Crystal; Symmetry; Case; Functional; Remark; Result; observed
CsBiNb₂O₇; P4/mmm, No. 123; -; HSE06@PBE; -; calculated bandgap energy 3.47 eV; -
K2CdF2Br2; P4/mmm; -; DFT (LDA); -; conduction-band effective mass 0.36 m0; -
rock-salt potassium bromide; Fm3̄m, No. 225; at p = 2 GPa; DFT-PBE; -; conduction-band effective mass 0.37 m0; KBr (Fm-3m) at ambient pressure: electron mass 0.7 m_e (polaron, cyclotron resonance)
ordered SnS₀.₅Se₀.₂₅Te₀.₂₅; Pm, No. 6; (001) biaxial strain, ε = -1%; rev-vdW-DF2; doubtful: the gap is so narrow that the bands may be inverted; conduction-band effective mass 0.24 m0; -
titanium dioxide (TiO₂); P4₂/nmc, No. 137; at p = 6 GPa; Buckingham (force field); -; atomic volume 9.3 Å³/atom; TiO2 (P42/mnm) at ambient pressure: volume 10.41 Å³/atom (diffraction)
CsGa₇; R3̄m, No. 166; ε_[11̄00] = -1.5%, uniaxial; PET-OMAD-S (machine-learned potential); -; atomic volume 22.3 Å³/atom; unstrained CsGa7 (R-3m): volume 22.97 Å³/atom (diffraction)
manganese diboride (MnB₂); P6/mmm, No. 191; -; DFT-PBE; not the ground state; "crystallographic density D_x 5.617 g/cm³; mean nearest-neighbour distance 1.903 Å; unit-cell edge length a 2.984 Å; c-axis length 2.934 Å; ⟨d_NN⟩ (Mn site, 12-fold coordination) 2.263 Å"; density 5.3 g/cm³ (hexagonal, 298 K), a = 3.007, c = 3.037 Å (AlB2 type)
Cu₃Al₅; Pm, No. 6; -; DFT-PBE; -; "smallest first-neighbour distance of aluminum 2.564 Å; first-shell Al bond distance (max.) 2.954 Å"; -
ordered Mg₀.₅Cd₀.₅Te; P4/mmm, No. 123; -; DFT (LDA); without LO-TO splitting; ω_max(Γ) 159 cm⁻¹; -
ordered Sn₀.₂₅Si₀.₇₅; P3m1, No. 156; -; DFT-PBEsol; -; "stiffness matrix element C44 35.84 GPa; Poisson's ratio ν_H in the Hill approximation 0.259; Vickers hardness predicted by an empirical model 6.383 GPa; isotropic aggregate V_P 5.991 km s⁻¹; polycrystalline shear wave velocity 3.416 km s⁻¹; Debye temperature derived from elastic moduli 396.0 K"; -
ordered In₀.₅Ga₀.₅Sb; Pm, No. 6; -; MACE-MPA-0 (machine-learned potential); -; energy measured from that of the Cm ordering with an unlike-pair fraction of 58% 2.878 meV per atom; -
8H-zinc sulfide; -; (101̄0) biaxial strain, ε = -1.5%; DFT-PBE; -; conduction-band effective mass 0.17 m0; unstrained ZnS (phase not stated): electron mass 0.28 m_e (at Γ)
ordered PbHf₀.₅Zr₀.₅O₃; P4/mmm, No. 123; -; HSEsol; -; calculated bandgap energy 3.42 eV; -
Ni₆BSi₂; P6̄2m, No. 189; -; DFT-r2SCAN; -; DOS near E_F (about ±0.2 eV) 0.410 states/eV per atom; -
arsenic triselenide (As₂Se₃); -; 2D sheet, +2.4% in-plane uniaxial strain perpendicular to the shortest lattice vector; PBE0@PBE; -; calculated minimum direct band gap 1.956 eV; -
MoTiN₂; C2, No. 5; -; DFT-PBEsol; -; ⟨d_NN⟩ (Mo site, 6-fold coordination) 2.164 Å; -
CsCu2Br3; Cmcm; -; AM05; -; atomic volume 29.3 Å³/atom; volume 29.52 Å³/atom (diffraction)
SnHg₂S₃; Immm, No. 71; -; DFT-PBEsol; -; DOS near E_F (about ±0.2 eV) 0.264 states/eV per atom; -
ordered AgTa₀.₅Nb₀.₅O₃; R3, No. 146; at p = 6 GPa; DFT-PBEsol; -; conduction-band effective mass 0.51 m0; -
tetragonal perovskite PbVO₃; -; (110) biaxial strain, ε = +1.6%; DFT-r2SCAN; -; atomic volume 14.0 Å³/atom; unstrained PbVO3 (P4mm): volume 13.49 Å³/atom (293 K, diffraction)
AgInSn; Amm2, No. 38; -; DFT-PBEsol; -; formation energy per atom -0.01 eV/atom; -
cadmium chloride (CdCl₂); R3̄m, No. 166; ε_[11̄00] = +1.5%, uniaxial; HSE06@PBE; -; calculated minimum direct band gap 4.850 eV; unstrained CdCl2 (R-3m): band gap 6.4 eV (single crystal, near-normal-incidence reflectance)
Ga₂Al₂N₃As; Cm, No. 8; (010) biaxial strain, ε = +1%; DFT (LDA); -; "first-shell Al bond distance (max.) 2.115 Å; strain along the (010) plane normal -0.831 %"; -
Cs₂Mn₃O₄; C2/c, No. 15; -; PBE+U; -; formation energy per atom -1.77 eV/atom; -